{"compound": "RuCo2Ni", "space_group": "R3m", "method": "PBEsol+DMFT", "largest persistent d-electron local moment in the paramagnet [μ_B]": 0.849, "highest instantaneous on-site magnetic moment of the d electrons [μ_B]": 1.646, "QP mass enhancement": 2.032}
{"compound": "Ni₄Co", "space_group": "#87", "method": "MEAM (force field)", "C44 [GPa]": 127.2, "Poisson's ratio (Hill)": 0.294, "polycrystalline P-wave velocity [km s⁻¹]": 5.977, "transverse sound velocity vt of the polycrystalline aggregate [km s⁻¹]": 3.227, "Debye temperature ΘD from the average sound velocity [K]": 482.5}
{"compound": "platinum ditelluride", "space_group": "#12", "system": "point defect Ga(Pt), 1 out of 12", "method": "rVV10", "substitution energy [eV]": 0.26}
{"compound": "CuPt₄", "space_group": "#166", "system": "(101̄1) surface, slab thickness = 9.4 Å", "method": "BEEF-vdW", "remark": "doubtful: it includes the strain energy of another functional's geometry", "surface energy γ [J/m2]": 1.80}
{"compound": "lithium orthoniobate", "space_group": "#217", "system": "point defect Ni(Li), 1 out of 12", "method": "GW (G₀W₀@r2SCAN)", "remark": "doubtful", "calculated maximum gap around the Fermi energy [eV]": 1.414}
{"compound": "GaZnPdRh", "space_group": "#99", "method": "DFT-PBEsol", "DOS within ~0.2 eV of EF [states/eV per atom]": 0.326, "average Fermi velocity [10⁵ m/s]": 5.842, "Voigt–Reuss–Hill shear modulus [GPa]": 53.07, "Hill-averaged Young's modulus [GPa]": 145.5, "C11 [GPa]": 216.7, "C12 [GPa]": 181.4}
{"compound": "Sc3IrGa3", "space_group": "C2/m", "system": "neutral Ga vacancy (next to 1 Ga, 1 Ir and 7 Sc), 42-atom cell", "method": "DFT (r2SCAN)", "average nearest-neighbor outward relaxation at the defect site [angstrom]": -0.342, "maximum host-atom displacement [angstrom]": 2.431}
{"compound": "MnNb₂Si₂", "space_group": "#127", "system": "point defect Ge(Si), 1 out of 12", "method": "hybrid DFT (HSE06)", "remark": "not the ground state", "DOS within ~0.4 eV of EF [states/eV per atom]": 0.314, "spin polarization near the Fermi level [%]": 52.31, "total spin magnetic moment of the cell [μ_B]": 19.18, "largest atomic spin magnetic moment [μ_B]": 3.933}
{"compound": "Pd₂La₂PAsO₂", "space_group": "#99", "system": "point defect Sn(As), 1 out of 4", "method": "r2SCAN+SOC", "DOS within ~0.4 eV of EF [states/eV per atom]": 0.344}
{"compound": "Fe₂LaSi", "system": "slab model of the (112̄0) surface, film thickness ~8 Å, plane indexed on the ordered lattice, Os replacing the outermost Fe atoms", "method": "MS1", "magnetic moment per atom [Bohr magnetons per atom]": 0.47}
{"compound": "Ba₃Ge₄", "space_group": "#71", "system": "(100) surface, slab thickness = 6.4 Å", "method": "DFT-PBEsol", "surface energy γ [J/m2]": 0.58}
{"compound": "orthorhombic MgSiN2", "space_group": "Pna21", "system": "Ca substituting for Mg, 1 in 8", "method": "DFT (r2SCAN)", "remark": "doubtful: the cell isn't fully relaxed", "calculated maximum gap around the Fermi energy [eV]": 4.549, "calculated HOMO-LUMO gap [eV]": 4.549, "experimental value": "undoped MgSiN2 (wurtzite-type superstructure, orthorhombic, Pna21): band gap = 5.6 eV (powder, X-ray absorption and emission spectroscopy)"}
{"compound": "In3AlAs4", "space_group": "P3m1", "system": "(11-20) surface, 8.4 Å film", "method": "hybrid DFT (HSE06)", "surface energy γ [J/m2]": 0.48}
{"compound": "rhombohedral Sb2Te3", "space_group": "R-3m", "system": "Y substituting for Sb, 1 in 14", "method": "MS-B86bl", "remark": "doubtful: it includes the strain energy of another functional's geometry", "substitution energy [eV]": -3.23}
{"compound": "Ir₂CeGe₂", "space_group": "#129", "system": "(100) surface, slab thickness = 6.3 Å", "method": "SevenNet-l3i5 (machine-learned potential)", "remark": "doubtful: the cell's symmetry or starting geometry may have kept it from a lower structure", "surface energy γ [J/m2]": 1.20}
{"compound": "W₄Bi₂AgNaO₁₆", "space_group": "#8", "method": "DFT-PBEsol", "remark": "doubtful: two programs disagree under PBEsol", "mh* (harmonic average over directions) [m0]": 3.209}
{"compound": "In₂AgNi₂", "system": "slab model of the (0001) surface, film thickness ~10 Å, plane indexed on the ordered lattice, Pd replacing the outermost In atoms", "method": "optPBE-vdW", "calculated VBM–CBM gap [eV]": 0.00}
{"compound": "AuLa₂LiO₂Te₂", "space_group": "#115", "system": "point defect La(Au)×, 32 atoms per supercell", "method": "DFT (r2SCAN)", "average nearest-neighbor outward relaxation at the defect site [angstrom]": 0.256, "maximum host-atom displacement [angstrom]": 1.491}
{"compound": "Mg2Au4AgZn", "space_group": "P4/mmm", "system": "In substituting for Mg (14-fold site), 1 in 8", "method": "OFR2", "DOS within ~0.4 eV of EF [states/eV per atom]": 0.267}
{"compound": "scandium monogermanide", "space_group": "#62", "system": "(001) surface, slab thickness = 10.8 Å", "method": "DFT (r2SCAN)", "surface energy γ [J/m2]": 1.71}
{"compound": "ordered Sc₀.₅Ga₀.₂₅Al₀.₂₅N", "space_group": "#12", "method": "HISS", "calculated VBM–CBM gap [eV]": 2.96}
{"compound": "wurtzite gallium arsenide", "system": "point defect Pt(Ga), 2.78% Pt doping", "method": "DFT (r2SCAN)", "lattice constant a [angstrom]": 3.987, "c-axis lattice parameter [angstrom]": 6.604, "average bond length at the dopant site (4 nearest neighbors) [angstrom]": 2.421, "lattice volume change on a per-atom basis [%]": -0.069}
{"compound": "ordered PtSe₁.₂₅S₀.₂₅Te₀.₅", "space_group": "#1", "method": "optB88-vdW", "remark": "doubtful: it includes the strain energy of another functional's geometry", "formation energy per atom [eV per atom]": -0.29}
{"compound": "PtCuF₆", "space_group": "#148", "system": "(101̄0) surface, slab thickness = 5.8 Å", "method": "DFT (r2SCAN)", "mean distance to the closest neighbouring atom [angstrom]": 1.876, "vertical distance between the film's topmost and bottommost nuclei [angstrom]": 6.758, "shortest interatomic distance [angstrom]": 1.720}